First-principles data

Within PBE, half-Heusler IrMnSb (space group F-43m) is found to have a net magnetic moment μ of 1.07 μB/atom. Experimentally, IrMnSb (F-43m) has a saturation moment per atom of 1.27 μB (C1_b half-Heusler). Cs2LiBiBr6 (space group Fm-3m) was studied in GLLB-SC, where its CBM effective mass equals 0.55 m₀. Ni₂In₃ (space group P3̄m1) (under 8 GPa) was studied in PBE, where its DOS near EF (about ±0.2 eV) equals 0.310 states/eV per atom. Within RPBE, NbP (space group P63/mmc) (remark: doubtful: it includes the strain energy of another functional's geometry) is found to have an E_f of -0.77 eV atom⁻¹. Within LDA, In2Ga5P7 (space group R3m) (+1.5% biaxial strain in the (0001) plane, other dimensions held) is found to have a calculated smallest direct gap of 0.415 eV. tetragonal zircon bismuth vanadium tetraoxide (under 12 GPa) was studied in PBEsol (remark: without LO-TO splitting), where its highest Γ-point phonon frequency equals 920 1/cm. Experiment gives BiVO4 (I41/amd) at ambient pressure a highest zone-centre phonon of 858 cm⁻¹ (Raman). YbCrMnBi₂ (space group P3m1) was studied in PET-OMat-S (machine-learned potential) (remark: doubtful: it relaxed to a cell whose proportions differ from the given one's by over 8%), where its lowest optical phonon frequency at Γ (imaginary shown as negative) equals 51.53 1/cm. Re₄S₃Se₃Te₂ (space group P3m1) was studied in rev-vdW-DF2, where its E_f equals -0.11 eV atom⁻¹. Ta₂Cl (space group C2/m) was studied in PET-MAD-S 1.6 (machine-learned potential), where its modulus of rigidity (Hill average) equals 51.19 GPa, its Hill Young's modulus EH equals 135.5 GPa, its Poisson's ratio νH in the Hill approximation equals 0.323, its longitudinal acoustic velocity (polycrystalline average) equals 3.918 km/s, its vt (polycrystal) equals 2.002 km/s and its θD from elastic constants equals 258.6 K. AlBi₂FeO₆ (space group R3) was studied in PBE0, where its maximum spin magnetic moment on a single atom equals 4.194 Bohr magnetons. Within PBE+U, Li₂MnSi₂O₆ (space group C2/c) is found to have a net magnetic moment μ of 0.46 μB/atom. Within MACE-MPA-0 (machine-learned potential), CoSi (space group Fm-3m) is found to have a volume per atom of 12.8 Å³/atom.